Computed values

HSEsol gives tetragonal Zn3FeSc4 (space group P4/mmm) a volume of 17.3 Å³ per atom.
TASK predicts that cubic Ne (space group Im-3m) (remark: doubtful) has a hole mass (harmonic mean over directions) of 2.206 m_e.
MS-B86bl gives tetragonal AuPdSb4 (space group P4/mmm) a density of states within about 0.2 eV of the Fermi level of 0.342 states/eV per atom.
r2SCAN-L predicts that TiAg (space group I41/amd) has a formation energy of 0.10 eV per atom. Experimentally, TiAg (P4/nmm) has a formation enthalpy of -3.199 kJ/mol (powder, direct synthesis calorimetry).
rVV10 predicts that tetragonal Ni6MnTa (space group P4/mmm) has an elastic constant C13 of 154.3 GPa, an elastic constant C33 of 278.2 GPa, an elastic constant C44 of 126.2 GPa, a largest spin moment on one atom of 3.484 μB, a magnetocrystalline anisotropy (positive for an easy axis) of -0.004 meV/atom and a magnetocrystalline anisotropy per volume (positive for an easy axis) of -0.048 MJ/m³.
PBEsol+DMFT gives rhombohedral Pt3PdSe8 (space group R-3) a largest lasting moment of a d shell in the paramagnet of 0.065 μB, a largest instantaneous moment of a d shell of 0.876 μB and a mass enhancement of the quasiparticles of 1.016.
r2SCAN+rVV10 predicts that WMo3S2Te6 (space group Imm2) (+1% biaxial strain in the (010) plane) has a theoretical band gap of 0.46 eV.
SevenNet-0 (machine-learned potential) predicts that Ni2Co7 (space group Immm) (-1% biaxial strain in the (100) plane) has an energy relative to the unstrained cell of 1.813 meV/atom and a mean in-plane stress, positive in tension of -2.696 GPa.
LDA predicts that rhombohedral NiV3S6 (space group R-3) has a magnetic moment of 0.26 μB per atom.
r2SCAN predicts that rock-salt ZnS (-0.8% biaxial strain in the (001) plane) (remark: doubtful: the gap is so narrow that the bands may be crossed or inverted) has a theoretical smallest direct gap of 2.694 eV. Experiment gives unstrained ZnS (cubic, F-43m) a band gap of 3.67 eV (298 K).
r2SCAN gives monoclinic TaLaBa2O6 (space group P21/c) (-1.2% biaxial strain in the (010) plane) a volume of 16.0 Å³ per atom.
HSE06 predicts that cubic HfPbS3 (space group Pm-3m) has a theoretical smallest direct gap of 1.679 eV.